DFT results

Experimentally, Rb (Im-3m) has a plasma energy of 3.65 eV (from optical plasma edge, core polarisation neglected).
Task: estimate the AM05 result for body-centered cubic rubidium.
Answer: density of states within about 0.2 eV of the Fermi energy 0.756 states/eV per atom, average electron speed at the Fermi level 8.119 10⁵ m/s, direction-averaged Drude plasma frequency 4.372 eV and bulk resistivity × MFP, directional mean 21.94 10⁻¹⁶ Ω m²

Q: What does optB88-vdW give for ThCr2Si2-type LaCo2Si2?
A: The density of states within about 0.2 eV of the Fermi energy is 0.772 states/eV per atom.

Q: What does LDA give for vanadium diantimonide in I4/mcm?
A: The density of states within about 0.2 eV of the Fermi energy is 0.837 states/eV per atom.

Q: What does PBE give for ReC2 in P63/mmc (cell parameters taken from ReB2)?
A: The density of states within about 0.2 eV of the Fermi energy is 0.562 states/eV per atom.

Q: What does PBEsol give for breithauptite (NiSb) in P63/mmc (+3% uniaxial strain along [0001], other dimensions held)?
A: The density of states within about 0.2 eV of the Fermi energy is 0.501 states/eV per atom, the average electron speed at the Fermi level is 6.285 10⁵ m/s, the direction-averaged Drude plasma frequency is 6.348 eV, the unscreened plasma energy in the basal plane is 6.489 eV, the ωp ∥ c is 6.057 eV and the bulk resistivity × MFP, directional mean is 9.672 10⁻¹⁶ Ω m².

Task: estimate the revPBE result for MoSi2-type Ti2Pd in I4/mmm (-0.75% biaxial strain in the (001) plane).
Answer: density of states within about 0.2 eV of the Fermi energy 0.703 states/eV per atom, average electron speed at the Fermi level 3.812 10⁵ m/s, energy relative to the unstrained structure 0.937 meV atom⁻¹ and mean in-plane stress (negative in compression) -1.074 GPa

Experiment gives unstrained V (Im-3m) a plasma energy of 5.2 eV, a plasma energy of 4.92 eV (from infrared Drude fit, optical) and a plasma energy of 4.9 eV (295 K, Drude fit).
Task: estimate the r2SCAN result for V in Im-3m (-1% biaxial strain in the (001) plane).
Answer: density of states within about 0.2 eV of the Fermi energy 1.647 states/eV per atom, average electron speed at the Fermi level 4.158 10⁵ m/s, direction-averaged Drude plasma frequency 8.278 eV, unscreened plasma energy in the basal plane 8.316 eV, ωp ∥ c 8.202 eV and bulk resistivity × MFP, directional mean 3.483 10⁻¹⁶ Ω m²

Task: estimate the WC result for LuCdGe in P63mc.
Answer: density of states within about 0.2 eV of the Fermi energy 0.329 states/eV per atom

Task: estimate the PBEsol result for Hf2TiC3 in P-3m1.
Answer: density of states within about 0.2 eV of the Fermi energy 0.147 states/eV per atom, GH 185.3 GPa, VRH-averaged elastic modulus E 446.2 GPa, elastic modulus C11 493.3 GPa, elastic modulus C12 124.6 GPa and elastic modulus C13 137.4 GPa

Q: What does WC give for CsCl-type CaCd?
A: The density of states within about 0.2 eV of the Fermi energy is 0.657 states/eV per atom and the average electron speed at the Fermi level is 6.936 10⁵ m/s.

Q: What does PBEsol give for B2 TiRu?
A: The density of states within about 0.2 eV of the Fermi energy is 0.268 states/eV per atom, the direction-averaged Drude plasma frequency is 4.975 eV and the bulk resistivity × MFP, directional mean is 14.48 10⁻¹⁶ Ω m².

In the lab, unstrained K (Im-3m) shows a plasma energy of 3.9 eV.
Q: What does PBEsol give for body-centered cubic potassium (uniaxial strain ∥ [110]: -2%)?
A: The density of states within about 0.2 eV of the Fermi energy is 0.740 states/eV per atom, the average electron speed at the Fermi level is 8.324 10⁵ m/s, the direction-averaged Drude plasma frequency is 4.215 eV, the bulk resistivity × MFP, directional mean is 21.89 10⁻¹⁶ Ω m², the energy relative to the unstrained structure is -1.548 meV atom⁻¹ and the uniaxial stress (+ tensile, − compressive) is 0.060 GPa.

Q: What does WC give for Cu2Al3 in P-3m1 (-1% (0001) biaxial strain)?
A: The density of states within about 0.2 eV of the Fermi energy is 0.239 states/eV per atom.

In experiments on RuO2 (P42/mnm), the plasma energy is 3.16 eV (in the basal plane, for light polarised along a, at 10 K and at room temperature, from optical reflectivity, on a single crystal). In experiments on unstrained RuO2 (P42/mnm), the plasma energy is 5.22 eV (Drude term of Drude-Lorentz fit, bulk).
Task: estimate the PBEsol result for ruthenium dioxide in P42/mnm (uniaxial strain ∥ [001]: -0.5%).
Answer: density of states within about 0.2 eV of the Fermi energy 0.575 states/eV per atom, direction-averaged Drude plasma frequency 3.671 eV, unscreened plasma energy in the basal plane 3.659 eV, ωp ∥ c 3.696 eV, bulk resistivity × MFP, directional mean 11.53 10⁻¹⁶ Ω m² and (ρλ)_ab 11.83 10⁻¹⁶ Ω m²

Task: estimate the revPBE result for rock-salt SiC in Fm-3m.
Answer: density of states within about 0.2 eV of the Fermi energy 0.133 states/eV per atom

Q: What does BLYP give for MAX-phase Ti2AlN ((0001) plane strained biaxially by -3%, remaining dimensions unchanged)?
A: The density of states within about 0.2 eV of the Fermi energy is 0.469 states/eV per atom, the energy relative to the unstrained structure is 28.39 meV atom⁻¹ and the mean in-plane stress (negative in compression) is -11.84 GPa.

Measurements on AuCu (fcc, Fm-3m) find a Young's modulus of 102.97 GPa (polycrystal).
Task: estimate the PBEsol result for L10 AuCu in P4/mmm.
Answer: density of states within about 0.2 eV of the Fermi energy 0.310 states/eV per atom, average electron speed at the Fermi level 10.88 10⁵ m/s, GH 36.46 GPa, VRH-averaged elastic modulus E 102.3 GPa, elastic modulus C11 206.1 GPa and elastic modulus C12 154.8 GPa

Q: What does revPBE give for alpha-scandium?
A: The density of states within about 0.2 eV of the Fermi energy is 2.077 states/eV per atom.

Q: What does WC give for Pd2CuIn in P3m1?
A: The density of states within about 0.2 eV of the Fermi energy is 0.473 states/eV per atom and the average electron speed at the Fermi level is 5.534 10⁵ m/s.

Q: What does PBE give for B2 CuPd in Pm-3m?
A: The density of states within about 0.2 eV of the Fermi energy is 0.664 states/eV per atom, the average electron speed at the Fermi level is 3.813 10⁵ m/s, the GH is 45.44 GPa, the VRH-averaged elastic modulus E is 124.1 GPa, the elastic modulus C11 is 174.1 GPa and the elastic modulus C12 is 143.7 GPa.

Task: estimate the r2SCAN result for Hf3ZrN4 in Pm-3m.
Answer: density of states within about 0.2 eV of the Fermi energy 0.306 states/eV per atom

Task: estimate the PBE result for magnesium germanium arsenide in P3m1.
Answer: density of states within about 0.2 eV of the Fermi energy 0.255 states/eV per atom and average electron speed at the Fermi level 2.557 10⁵ m/s

Task: estimate the vdW-DF-cx result for SrRh2P2 in I4/mmm.
Answer: density of states within about 0.2 eV of the Fermi energy 0.637 states/eV per atom

Task: estimate the PBEsol result for In2PSb in R3m (cell parameters taken from In2PAs).
Answer: density of states within about 0.2 eV of the Fermi energy 0.038 states/eV per atom